{"formula": "BaCu₂SiSe₂Te₂", "sg": "C2, no. 5", "xc": "PBEsol", "remark": "without LO-TO splitting", "highest zone-center phonon frequency [cm-1]": 388}
{"formula": "Ti3Mo2", "sg": "R-3m", "xc": "EAM (force field)", "remark": "without LO-TO splitting", "highest zone-center phonon frequency [cm-1]": 299}
{"formula": "BiTeF", "sg": "P6₃mc, no. 186", "case": "biaxially strained by +2% in the (0001) plane", "xc": "r²SCAN", "remark": "without LO-TO splitting", "highest zone-center phonon frequency [cm-1]": 205}
{"formula": "ordered Sc₀.₁₂₅In₀.₇₅Ga₀.₁₂₅N", "sg": "P3m1, no. 156", "xc": "PBEsol", "remark": "without LO-TO splitting", "highest zone-center phonon frequency [cm-1]": 656}
{"formula": "rock-salt gallium(III) nitride", "case": "biaxially strained by +4.5% in the (110) plane", "experiment": "unstrained GaN (F-43m): highest zone-centre phonon 552 cm⁻¹", "xc": "PBEsol", "remark": "without LO-TO splitting", "highest zone-center phonon frequency [cm-1]": 203}
{"formula": "BaAg₂S₂", "sg": "I4₁/amd, no. 141", "xc": "HSE06", "remark": "without LO-TO splitting", "highest zone-center phonon frequency [cm-1]": 332}
{"formula": "Au₂AsPSe₈", "sg": "P1, no. 1", "xc": "rVV10", "remark": "without LO-TO splitting", "highest zone-center phonon frequency [cm-1]": 419}
{"formula": "Rb₂AuH₅", "sg": "I4mm, no. 107", "case": "biaxially strained by +2.4% in the (001) plane", "xc": "HISS+SOC", "remark": "without LO-TO splitting", "highest zone-center phonon frequency [cm-1]": 2151}
{"formula": "NbPt3", "sg": "I4/mmm", "xc": "PET-OMat-S (machine-learned potential)", "remark": "without LO-TO splitting", "highest zone-center phonon frequency [cm-1]": 160}
{"formula": "ordered In₀.₂₅Al₀.₇₅P₀.₂₅Sb₀.₇₅", "sg": "R3m, no. 160", "case": "-2% axial strain in the [112̄0] direction", "xc": "HSE06", "remark": "without LO-TO splitting", "highest zone-center phonon frequency [cm-1]": 428}
{"formula": "BaSrPdAg", "sg": "Amm2, no. 38", "xc": "SevenNet-l3i5 (machine-learned potential)", "remark": "without LO-TO splitting", "highest zone-center phonon frequency [cm-1]": 121}
{"formula": "W₃TaSe₄Te₄", "sg": "Pmm2, no. 25", "xc": "r2SCAN+rVV10", "remark": "without LO-TO splitting", "highest zone-center phonon frequency [cm-1]": 271}
{"formula": "Mn2YBiO6", "sg": "R3", "xc": "PBEsol", "remark": "without LO-TO splitting", "highest zone-center phonon frequency [cm-1]": 519}
{"formula": "stannite-type Cu₂ZnSiTe₄", "case": "P = 6 GPa", "xc": "HSE06", "remark": "without LO-TO splitting", "highest zone-center phonon frequency [cm-1]": 398}
{"formula": "zinc metasilicate ilmenite", "case": "-0.75% axial strain in the [11̄00] direction", "xc": "r²SCAN", "remark": "without LO-TO splitting", "highest zone-center phonon frequency [cm-1]": 799}
{"formula": "Hf₂Zr₂O", "sg": "P4/mmm, no. 123", "xc": "PBEsol", "remark": "without LO-TO splitting", "highest zone-center phonon frequency [cm-1]": 475}